Simulation summary

B4C (space group Cm), H at an interstitial site by the study of a defect (r²SCAN, against HSE06's band edges) => defect formation enthalpy at mid-gap EF under the growth conditions most favourable to the defect 2.42 eV
(010) SrYF5 surface (space group C2/c) by DFT-r2SCAN => γ_surf 0.55 J m-2
(11-21) CaAg2Al3 surface (space group P6/mmm) by DFT-r2SCAN => electron work function 4.07 eV
aragonite (CaCO3) by r²SCAN+rVV10 => density 3.02 g/cm^3, energy relative to the most stable decomposition products -220 meV per atom, crystal binding energy relative to isolated atoms 6.18 eV atom⁻¹ [lab value: density = 2.94 g/cm³ (aragonite, specific gravity); CaCO3 (R-3c): cohesive energy = 2850 kJ/mol, or 5.908 eV per atom (standard enthalpy of atomization)]
(100) MgTe surface (space group Fm-3m) by DFT-r2SCAN => γ_surf 0.28 J m-2
NiSb2O6 (space group P42/mnm) by DFT-r2SCAN => site magnetic moment (max.) 1.66 μB, volume magnetization μ0M 0.00 T, lowest energy among non-FM spin configurations, referenced to FM -9 meV per magnetic atom [lab value: ordered moment = 1.6 μB (for Ni, 1.5 K, neutron powder diffraction)]
ZnSnF4 (space group Pnna) by r²SCAN+rVV10 => mean surface energy of the equilibrium morphology 0.36 J m-2, fraction of the Wulff shape covered by the predominant {hkl} family 34 %, particle flatness (Wulff model) 1.187, elongation of the equilibrium crystal habit 1.35, sphericity of the Wulff shape 0.90, ΔEf (5 nm particle) -2.468 eV atom⁻¹
(010) SrPt7(SO4)8 surface (space group P-1) by DFT-r2SCAN => γ_surf 0.51 J m-2